DFT results

compound & space group & functional & remark & result & experiment \\
\hline
cubic perovskite SrGeO$_{3}$ & - & DFT-HSE06 & - & calculated least direct gap 2.69 eV & smallest direct gap = 3.5 eV (cubic perovskite) \\
Al2 S2 Se1 & I4$_{1}$md & DFT-HSE06 & - & calculated least direct gap 4.00 eV & - \\
NaBiSe2 & R-3m & DFT-HSE06 & - & calculated least direct gap 1.83 eV & - \\
Sr3SiO5 & P4/ncc & DFT-HSE06 & - & calculated least direct gap 5.59 eV & - \\
monoclinic AlNbO$_{4}$ & - & DFT-HSE06 & - & calculated least direct gap 5.37 eV & - \\
Ba1 P2 Sr1 Zn1 & Cmc2$_{1}$ & DFT-HSE06 & - & calculated least direct gap 1.49 eV & - \\
Ba1 Cu1 S3 Sc1 & Cmcm & DFT-HSE06 & - & calculated least direct gap 2.04 eV; density 4.43 g/cm³; energy above competing phases -58 meV/atom & band gap = 2.06 eV (powder, diffuse reflection spectroscopy) \\
Ba1 K2 Sn1 Te4 & I$\bar{4}$2m & DFT-HSE06 & - & calculated least direct gap 1.57 eV; calculated band gap with spin-orbit coupling 1.48 eV & - \\
Al2GeS & Pna21 & DFT-HSE06 & - & calculated least direct gap 2.25 eV & - \\
Ca1 Ge1 N2 & I$\bar{4}$2d & DFT-HSE06 & - & calculated least direct gap 4.03 eV & - \\
Mg1 S1 Se1 Zn1 & P3m1 & DFT-HSE06 & - & calculated least direct gap 3.13 eV & - \\
calcite-type InBO$_{3}$ & - & r²SCANh & - & calculated least direct gap 5.06 eV; calculated band gap with spin-orbit coupling 4.57 eV; density 5.54 g/cm³; energy above competing phases -96 meV/atom & band gap = 5.4 eV (powder) \\
Bi1 Mg2 O4 & C2/m & DFT-HSE06 & - & calculated least direct gap 1.49 eV & - \\
Br6 K4 Mn1 & R$\bar{3}$c & DFT-HSE06 & - & calculated least direct gap 4.97 eV; calculated band gap with spin-orbit coupling 4.67 eV & - \\
N2 Te1 Th2 & I4/mmm & DFT-HSE06 & - & calculated least direct gap 2.38 eV & - \\
YInTe3 & Ama2 & DFT-HSE06 & - & calculated least direct gap 1.58 eV & - \\
Cd1 Li2 O4 Ti1 & P2/c & r²SCANh & - & calculated least direct gap 4.41 eV; calculated band gap with spin-orbit coupling 4.22 eV; density 4.97 g/cm³; energy above competing phases 62 meV/atom & - \\
S & R$\bar{3}$ & DFT-HSE06 & - & calculated least direct gap 3.04 eV & - \\
Al4 Sb2 Se1 Sn1 & I$\bar{4}$2m & DFT-HSE06 & - & calculated least direct gap 1.57 eV & - \\
matlockite-type BaBrF & P4/nmm & DFT-HSE06 & - & calculated least direct gap 6.09 eV & optical gap = 7.6 eV (excitation spectrum threshold) \\
O6 Sn1 Ti2 & P$\bar{3}$1m & DFT-r2SCAN & - & calculated least direct gap 2.86 eV & - \\
Ho2SnI2 & R-3m & DFT-HSE06 & 4f levels left out & calculated least direct gap 0.84 eV; calculated band gap with spin-orbit coupling 0.13 eV & - \\
O5 S2 Ti2 Y2 & I4/mmm & DFT-HSE06 & - & calculated least direct gap 1.98 eV; calculated band gap with spin-orbit coupling 1.93 eV & band gap = 1.9 eV \\
Cd1 Mg2 Se3 & Cmc2$_{1}$ & DFT-HSE06 & - & calculated least direct gap 2.98 eV & - \\